| formula | space group | case | method | volume [Å3/atom] | observed |
|---|---|---|---|---|---|
| Mg₄Sb₂S₇ | P1̄ | no spin | r2SCAN+rVV10 | 20 | - |
| Fe₃V₂Ge₃ | P3̄1m | - | r2SCAN | 14 | - |
| Ir7Si | P4/mmm | - | r2SCAN | 14 | - |
| Tl₂Ca | P6₃/mmc | - | r2SCAN | 29 | - |
| Re₂TaCoO₅ | Pm | - | r2SCAN+U | 11 | - |
| Y15Bi4Mg5AsSe15 | P4/mmm | - | r2SCAN+rVV10 | 25 | - |
| GdCmCd₄ | P6/mmm | - | r2SCAN | 25 | - |
| Ni3TeO6 | Ia-3 | - | r2SCAN | 11 | Ni3TeO6 (R3): volume 10.37 Å³/atom (292 K, diffraction) |
| Cs₃PO₄ | Pnma | - | r2SCAN | 22 | - |
| RhNi₂Mn₃ | P3̄m1 | - | r2SCAN | 13 | - |
| Rh₄Mo₅Mg₃ | P4/mmm | - | r2SCAN | 15 | - |
| ZrHf₂O₆ | C2/m | - | r2SCAN0 | 14 | - |
| Ti₄Zn₃N₇ | R3 | - | r2SCAN | 12 | - |
| Y₂S₃ | Pbcn | - | r2SCAN+rVV10 | 24 | Y2S3 (P21/m): volume 23.57 Å³/atom (293 K, diffraction) |
| Ba₂Ge₄Te₃Se₇ | Cc | - | r2SCAN+rVV10 | 31 | - |
| MnP-type PtGe | Pnma | - | r2SCAN | 16 | volume 16.08 Å³/atom (diffraction) |